DFT results

DFT (PBEsol) gives Pd5InGe (P4/mmm, #123) a bulk elastic modulus of 170 GPa.
r2SCAN meta-GGA gives Ni2GaAl (P4/mmm) a phonon resistivity ρph perpendicular to c at T = 300 K of 7.165 micro-ohm cm, a ρc (phonon-limited, 300 K) of 8.444 micro-ohm cm, an electron-phonon coupling parameter of 0.352 and a mean free path of electrons at 300 K of 13.56 nm.
PET-OMat-S (machine-learned potential) gives MgZnSiS4 (Imma, #74) a polycrystalline transverse sound velocity of 3.469 km s⁻¹ and a Debye temperature ΘD from the average sound velocity of 434.5 K.
rVV10 predicts that BiSb3S4F4 (Pm) has a calculated band gap of 1.41 eV.
SCAN+rVV10 predicts that Ga4AsPSb2 (I-4, #82) has a formation energy of -0.24 eV atom⁻¹.
GAM predicts that chalcopyrite NaPN2 (I-42d) has a calculated band gap of 4.88 eV.
r2SCAN meta-GGA gives KBaV2O6 (Fm-3m, #225) a calculated band gap of 0.00 eV.
DFT (PBEsol) gives ordered Mg0.5Zn0.5O (P-6m2, #187) (+1.6% uniaxial strain parallel to [1-100]) (remark: without LO-TO splitting) a highest optical phonon frequency at Γ of 503 cm⁻¹.
DFT-LDA predicts that Ag2ZnSnS2Te2 (Fmm2, #42) has a lowest Γ-point phonon frequency excluding acoustic modes (imaginary reported as negative) of 31.03 cm⁻¹.
MACE-MPA-0 (machine-learned potential) gives ordered Ba0.5Ca0.5Mg (P4/mmm, #123) (lattice fixed to that of BaSrMg2) (remark: without LO-TO splitting) a highest optical phonon frequency at Γ of 153 cm⁻¹.
HSE06 hybrid DFT gives TiCrRu4Ir2 (Cmmm) (remark: doubtful: the cells may be in different spin or electronic states, so their differences needn't come from the stated change) an E_mix (ref. TiCrIr6 and TiCrRu6, both P4/mmm) of 10.97 meV atom⁻¹.
DFT (PBEsol) predicts that AuAlSe2 (C2/m, #12) has a relative permittivity εr (electronic contribution, averaged over directions) of 8.798 and a directionally averaged long-wavelength refractive index of 2.966.
TM predicts that Ag2ZnBr4 (I-4, #82) (remark: doubtful: it relaxed to a cell whose proportions differ from the given one's by over 8%) has a formation energy of -0.61 eV atom⁻¹.
DFT-LDA gives Sc2GaN3 (P2/m, #10) a V/N of 10.4 Å³/atom.
r2SCAN meta-GGA predicts that orthorhombic nickel monosilicide (Pnma, #62) (under biaxial strain of +4.5% in the (001) plane) has a d_max from Si to its first coordination shell of 2.769 Å and a (001) out-of-plane strain of -4.307 %.
HSE12+SOC predicts that MgLa2GeO6 (R-3, #148) (+3% strain along [11-20], no Poisson relaxation) has a calculated Eg^dir of 6.525 eV, a strain energy per atom of 9.366 meV atom⁻¹ and a σ_uniaxial (tensile > 0) of 8.380 GPa.
DFT (PBEsol) predicts that PtSTe (F-43m, #216) has a calculated band gap of 0.60 eV.
r2SCAN meta-GGA gives SrCaS2 (P4/mmm) a V/N of 25.5 Å³/atom.
PET-OMat-S (machine-learned potential) gives LaAg2SnGe (I4mm, #107) a C44 of 37.28 GPa, an isotropic Poisson ratio (VRH) of 0.306, a longitudinal wave speed cL in a polycrystal of 3.794 km s⁻¹, a polycrystalline transverse sound velocity of 2.006 km s⁻¹ and a Debye temperature ΘD from the average sound velocity of 234.2 K.
AM05 predicts that Ga2STe2 (I41md, #109) has a V/N of 34.3 Å³/atom.
HSE06 hybrid DFT gives Ni2CuIn (P4/mmm, #123) a density of states within about 0.2 eV of the Fermi energy of 0.236 states/eV per atom and an average electron speed at the Fermi level of 6.701 10⁵ m/s.
PET-OMat-S (machine-learned potential) gives GeS2 (I-42d) (at 2 GPa) a V/N of 23.1 Å³/atom. Experiment gives GeS2 (I-42d) at ambient pressure a volume of 22.88 Å³/atom (diffraction).
r2SCAN meta-GGA predicts that CdHgZn2Te4 (Cm, #8) has an electron effective mass of 0.08 m_e.
DFT (PBEsol) predicts that IrRhZn4Si2 (P-6m2, #187) has a density of states within about 0.2 eV of the Fermi energy of 0.180 states/eV per atom, a G_Hill of 68.27 GPa, a polycrystalline Young's modulus (Hill) of 179.4 GPa, a C11 of 299.0 GPa, a C12 of 178.4 GPa and a C13 of 63.54 GPa.